First-principles data

According to r2SCAN, Ti$_{10}$FeAs$_5$ in No. 97 has a volume of 15 Å³ per atom.
According to r2SCAN+rVV10, CsPu2Cl6 in C2/m has a volume of 37 Å³ per atom.
According to r2SCAN, Sr$_2$MgRhO$_5$ in No. 36 has a volume of 13 Å³ per atom.
According to r2SCAN, CsRhTeO$_6$ in No. 149 has a volume of 18 Å³ per atom.
According to r2SCAN+rVV10, C$_4$H$_{12}$N$_6$NiS$_2$ in No. 14 has a volume of 9 Å³ per atom. Experiment gives it a volume of 9.42 Å³/atom (150 K, diffraction).
At the r2SCAN level, TiO2 in C2/m shows a volume of 11 Å³ per atom. Experimentally, TiO2 (P42/mnm) has a volume of 10.41 Å³/atom (diffraction).
At the r2SCAN+rVV10 level, GaBi$_2$ in No. 191 shows a volume of 29 Å³ per atom.
At the r2SCAN+rVV10 level, Ba3AlSe4Cl in Pnma shows a volume of 30 Å³ per atom. In experiments on it, the volume is 30.34 Å³/atom (296 K, diffraction).
According to r2SCAN, La$_4$GaSb in No. 15 has a volume of 32 Å³ per atom.
At the r2SCAN level, CaGa$_2$Si$_2$ in No. 164 shows a volume of 21 Å³ per atom.
At the r2SCAN+rVV10 level, SrYInBr$_6$ in No. 163 shows a volume of 37 Å³ per atom.
According to r2SCAN+rVV10, Cs$_2$FeTiS$_4$ in No. 70 has a volume of 30 Å³ per atom.